| crystal | space group | case | functional | remark | result | expt. |
|---|---|---|---|---|---|---|
| ordered Ta0.5Nb0.5S2 | P-3m1, #164 | - | DFT (LDA) | doubtful: it includes the strain energy of another functional's geometry | enthalpy of formation -1.22 eV/atom | - |
| Pt2ZnAg | P4/mmm | - | DFT-PBE | without LO-TO splitting | maximum zone-center phonon frequency (no LO-TO splitting) 195 cm⁻¹ | - |
| ordered In0.5Ga0.5As | P3m1, #156 | (11-20)-plane biaxial strain: +1.5% | DFT (LDA) | - | computed electronic band gap 0.00 eV | In0.5Ga0.5As (alloy, F-43m): band gap = 0.72 eV (polycrystal, 300 K, direct, n = 5e16 to 2.5e18 cm-3, photoconductivity) |
| tetragonal ZrO2 | - | +1.2% [001] uniaxial strain | GW (G0W0 from PBE) | - | computed minimum direct band gap 5.661 eV | ZrO2 (tetragonal, P42/nmc): smallest direct gap = 5.87 eV (film, nanostructure, 5 nm layers in Al2O3 nanolaminate, Al2O3 absorption subtracted, optical transmission and reflection) |
| ordered Hf0.5Zr0.5SSe | P-3m1, #164 | +3% [1-100] uniaxial strain | DFT (LDA) | - | atomic volume 22.6 Å³/atom | - |
| Br4 Cs6 O1 | R-3c, #167 | (0001)-plane biaxial strain: -1.6% | DFT-PBE | - | E(ε) − E(0) 1.417 meV/atom; half-trace of the in-plane stress tensor (compression negative) -0.309 GPa | - |
| ordered LaTa0.5Nb0.5O4 | C2, #5 | - | DFT-PBEsol | doubtful | effective mass of electrons 2.28 mₑ | - |
| beta-Y2Si2O7 | C2/m, #12 | - | PET-OMAD-S (machine-learned potential) | - | atomic volume 13.0 Å³/atom | volume = 12.92 Å³/atom (280 K, diffraction) |
| ordered In0.5Ga0.5Te | P-6m2, #187 | - | MACE-MPA-0+D3(BJ) (machine-learned potential) | - | enthalpy of formation -0.29 eV/atom | - |
| Ba1 Nb1 S3 | P6_3/mmc, #194 | - | DFT-PBEsol | - | bulk modulus K 56 GPa | - |
| alpha-cristobalite-type CO2 | P4_12_12, #92 | at 9 gigapascals | r2SCAN+D3(BJ)-ATM | - | atomic volume 7.1 Å³/atom | CO2 (Pa-3) at ambient pressure: volume = 14.82 Å³/atom (150 K, diffraction) |
| HfWAlC | P-6m2 | at 4 GPa | DFT-PBEsol | - | computed electronic band gap 0.00 eV | - |
| Ni1 Pd1 | P-3m1, #164 | - | DFT-PBEsol | - | atomic volume 12.7 Å³/atom | - |
| ordered Si0.5Ge0.5 | P2_1/m, #11 | (001)-plane biaxial strain: -1% | Tersoff (force field) | - | atomic volume 21.0 Å³/atom | - |
| Cd1 Cr1 Si1 | C2, #5 | - | SCAN | doubtful: it includes the strain energy of another functional's geometry | enthalpy of formation 0.25 eV/atom | - |
| Co3 Pt1 S2 Si1 | R-3m, #166 | - | DFT-PBE | - | computed electronic band gap 0.00 eV | - |